Simulation summary

## W₂MoSi₆ [C2/m], +0.5% biaxial strain parallel to (001)
MACE-MPA-0 (machine-learned potential) results
energy relative to the unstrained structure: 1.257 meV per atom
average in-plane stress (σ_xx + σ_yy)/2 (tensile > 0): 2.953 GPa

## SiPCl [P1], +1.6% uniaxial strain along [001]
r2SCAN+D3(BJ) results
volume per atom: 26.5 Å³/atom

## diamond-cubic Ge [Fd-3m], at 1.5 GPa
r2SCAN+rVV10 results
volume per atom: 22.3 Å³/atom
lab value: Ge (Fd-3m) at ambient pressure: volume 22.63 Å³/atom (diffraction)

## TiWN [P4/nmm]
PET-OMAD-S (machine-learned potential) results
bulk modulus: 215 GPa

## MnFePt₃Ni₃ [P4̄m2]
DFT-PBEsol results
volume per atom: 12.7 Å³/atom

## ZrSiC₂ [P3m1]
PET-OMat-S (machine-learned potential) results
ΔH_f: -0.05 eV per atom

## Sr2Hf2Pb2Bi [Cc]
DFT-PBE results
ΔH_f: -0.24 eV per atom

## Mn₂Fe₂Co [Cm]
vdW-DF results
remark: doubtful
density of states N(E) averaged over approximately E_F ± 0.2 eV: 1.393 states/eV per atom
spin polarization ratio near the Fermi energy: -12.32 %
largest local magnetic moment (spin contribution): 1.302 μ_B